Calculated properties

Calculations on Re5W3Zr4 in No. 166 with r²SCAN yield a ρ of 14.36 g cm⁻³, an E_compound − E_competing phases of 27 meV per atom, a crystal binding energy relative to isolated atoms of 7.33 eV atom⁻¹ and a D(E_F) of 0.80 per eV per atom.

With r²SCAN, we obtain for IrOs2FeMn2 in No. 12 a ρ of 15.47 g cm⁻³, an E_compound − E_competing phases of 83 meV per atom, a crystal binding energy relative to isolated atoms of 5.87 eV atom⁻¹ and a D(E_F) of 0.53 per eV per atom.

With DD-r²SCANH with spin-orbit coupling, we obtain for Sr2CO4 in No. 62 a calculated band gap E_g of 8.9 eV.

With r²SCAN+rVV10, we obtain for CuAsS2 in No. 62 a formation energy per atom of -0.2 eV atom⁻¹.

With r²SCAN, we obtain for the LiSbTe2 (10-14) surface in No. 166 an ionization energy of 4.6 eV.

Calculations on SrTh3Sb2 in P4/nmm with r²SCAN+rVV10 yield a mean atomic volume of 32 A^3/atom.

With r²SCAN, we obtain for Y6N7 in No. 123 a calculated band gap E_g of 0.0 eV.

With PBEsol, we obtain for Sc2Ti11Mo8Pt3B24 in Pmmm a G-modulus of 176 GPa and a modulus of elasticity of 428 GPa.

With r²SCAN+U, we obtain for pyrochlore Ru2Ca2O7 a formation energy per atom of -1.9 eV atom⁻¹.

Calculations on Mg4ZnO5 in C2/c with HSE06 yield a formation energy per atom of -2.5 eV atom⁻¹.

Experimentally, TlCuSO5H (P21/m) has a volume of 12.96 Å³/atom (diffraction). Calculations on TlCuSO5H in No. 11 with r²SCAN+U+rVV10 yield a mean atomic volume of 13 A^3/atom.

Calculations on the (001) surface of V2W2MoO14 in P1 with band alignment in G0W0 (on r²SCAN's bands) yield a G₀W₀ ionisation potential (IP) of 9.77 eV and a one-shot GW electron affinity at the most stable facet of 6.69 eV.